Benchmark for huntite (CaMg3(CO3)4)

Volume: calculated: r²SCAN+rVV10 10.03 Å³/atom; r²SCAN 10.14 Å³/atom; GGA-PBE 10.54 Å³/atom | experiment: 10.20 Å³/atom (diffraction); 10.19 Å³/atom (diffraction)
Density: calculated: GGA-PBE 2.78 g/cm³; r²SCAN 2.89 g/cm³; r²SCAN+rVV10 2.92 g/cm³ | experiment: 2.88 g/cm³ (huntite, 299 K, X-ray); 2.87 g/cm³ (huntite, calculated from X-ray cell)
Formation energy: calculated: r²SCAN -2.264 eV/atom; r²SCAN+rVV10 -2.31 eV/atom; GGA-PBE -2.089 eV/atom | experiment: -4548 kJ/mol, or -2.3568 eV/atom (formation enthalpy, huntite, 298 K)
Lattice constant a: calculated: HSE 9.501 Å | experiment: 9.498 Å (huntite, 299 K, X-ray diffraction); 9.503 Å (huntite, powder diffraction); 9.506 Å (huntite, 299 K, X-ray diffraction)
Lattice constant c: calculated: HSE 7.842 Å | experiment: 7.816 Å (huntite, rhombohedral)